Calculated properties

At the GGA-PBE level, tetragonal HfSnO4 (space group P-4m2) shows a lowest zone-center optical phonon frequency (negative if imaginary) of 40.97 cm^-1, a one-third of the trace of the high-frequency dielectric tensor of 5.259 and a zero-frequency electronic refractive index (directional average) of 2.293.

According to GGA-PBEsol, low cristobalite (silicon dioxide) (under biaxial strain of +3.6% in the (001) plane, other dimensions fixed) has a lowest zone-center optical phonon frequency (negative if imaginary) of 28.32 cm^-1, a one-third of the trace of the high-frequency dielectric tensor of 2.170, a zero-frequency electronic refractive index (directional average) of 1.473 and a Δn (n_e − n_o) of -0.014. Experiment gives unstrained SiO2 (P43212) an electronic permittivity of 2.202 (along c). Experiment gives unstrained SiO2 (low-cristobalite, P41212) a refractive index of 1.484 (at 589 nm, 298 K, synthetic, mean index, white light, immersion). Experiment gives unstrained SiO2 (α-cristobalite, P41212) a size of the birefringence of 0.003 (single crystal, average value for the natural mineral).

According to SevenNet-l3i5 (machine-learned potential), rhombohedral Li2TaNbSe6 (space group R3) has a lowest zone-center optical phonon frequency (negative if imaginary) of 46.00 cm^-1.

At the SevenNet-l3i5 (machine-learned potential) level, tetragonal SrAl2TiO6 (space group I-42m) shows a lowest zone-center optical phonon frequency (negative if imaginary) of -266.2 cm^-1.

At the MACE-MPA-0 (machine-learned potential) level, Ba3C (space group P63/mcm) shows a lowest zone-center optical phonon frequency (negative if imaginary) of 34.04 cm^-1.

According to GGA-PBEsol, wurtzite gallium(III) nitride has a lowest zone-center optical phonon frequency (negative if imaginary) of 137.9 cm^-1 and a one-third of the trace of the high-frequency dielectric tensor of 5.835. Measurements on it find an electronic permittivity of 5.4 (wurtzite).

At the GGA-PBEsol level, InGa4AlP6 (space group R3) (+2% biaxial strain in the (0001) plane, other dimensions held) shows a lowest zone-center optical phonon frequency (negative if imaginary) of 70.66 cm^-1.

According to GGA-PBEsol, trigonal KCdLuH6 (space group P3m1) has a lowest zone-center optical phonon frequency (negative if imaginary) of -828.8 cm^-1.

At the GGA-PBEsol level, cubic Na2Cd3Te4 (space group P-43m) shows a lowest zone-center optical phonon frequency (negative if imaginary) of 38.26 cm^-1.

At the GGA-PBEsol level, an isolated sheet of indium monosulfide (biaxially strained in plane by -1.5%) shows a lowest zone-center optical phonon frequency (negative if imaginary) of 40.47 cm^-1.

At the PET-OMat-S (machine-learned potential) level, orthorhombic Zr3VN (space group Cmcm) shows a lowest zone-center optical phonon frequency (negative if imaginary) of 85.74 cm^-1.

According to PET-OMat-S (machine-learned potential), tetragonal WFePtNi (space group P4mm) has a lowest zone-center optical phonon frequency (negative if imaginary) of 97.65 cm^-1.

At the GGA-PBEsol level, tetragonal NbCo2Al (space group P4/mmm) shows a lowest zone-center optical phonon frequency (negative if imaginary) of 168.5 cm^-1.

At the GGA-PBEsol level, cubic NbZn2 (space group Fd-3m) shows a lowest zone-center optical phonon frequency (negative if imaginary) of 104.7 cm^-1.

At the PBE+D3(BJ) level, trigonal InGa3Se4 (space group P3m1) (-2.4% axial strain in the [11-20] direction) shows a lowest zone-center optical phonon frequency (negative if imaginary) of 18.65 cm^-1.

According to PET-MAD-S 1.6+D3(BJ) (machine-learned potential), t-selenium (+0.8% isotropic strain within the (0001) plane) (remark: doubtful: it relaxed to a cell whose proportions differ from the given one's by over 8%) has a lowest zone-center optical phonon frequency (negative if imaginary) of 91.56 cm^-1.

At the SevenNet-l3i5 (machine-learned potential) level, C15 CaPd2 (space group Fd-3m) (at 3 GPa) shows a lowest zone-center optical phonon frequency (negative if imaginary) of 62.90 cm^-1.

According to SevenNet-0+D3(BJ) (machine-learned potential), tetragonal HZO (space group P-4m2) (under biaxial strain of +2% in the (001) plane, other dimensions fixed) has a lowest zone-center optical phonon frequency (negative if imaginary) of -37.78 cm^-1.

At the r²SCAN+D4 level, WZ indium(III) phosphide (+1% axial strain in the [0001] direction) shows a lowest zone-center optical phonon frequency (negative if imaginary) of 54.14 cm^-1.

At the PW91 level, AlN (space group F-43m) (-2% biaxial strain in the (111) plane) shows a lowest zone-center optical phonon frequency (negative if imaginary) of 658.5 cm^-1, a one-third of the trace of the high-frequency dielectric tensor of 4.530, a zero-frequency electronic refractive index (directional average) of 2.128 and a Δn (n_e − n_o) of 0.021. In experiments on unstrained AlN (P63mc), the refractive index is 2.1. In experiments on unstrained AlN (zinc blende, F-43m), the electronic permittivity is 4.2.

At the rigid-ion Morse (force field) level, SrSnO3 (space group Imma) shows a lowest zone-center optical phonon frequency (negative if imaginary) of 31.39 cm^-1.

According to GGA-PBE, zinc-blende ZnS (space group F-43m) (-2.4% biaxial strain in the (001) plane) has a lowest zone-center optical phonon frequency (negative if imaginary) of 269.2 cm^-1, a one-third of the trace of the high-frequency dielectric tensor of 5.927, a zero-frequency electronic refractive index (directional average) of 2.435 and a Δn (n_e − n_o) of 0.042. Measurements on unstrained ZnS (F-43m) find a refractive index of 2.26 (infrared ATR material). Measurements on unstrained ZnS (wurtzite, P63mc) find a size of the birefringence of 0.004 (single crystal, at 1400 nm). Measurements on unstrained ZnS (zinc blende, F-43m) find an electronic permittivity of 5.1.

According to GGA-PBE, hexagonal tungsten mononitride (space group P63mc) has a lowest zone-center optical phonon frequency (negative if imaginary) of 82.15 cm^-1.

At the GGA-PBEsol level, CuY3S3TeSe (space group P-6) shows a lowest zone-center optical phonon frequency (negative if imaginary) of 10.15 cm^-1.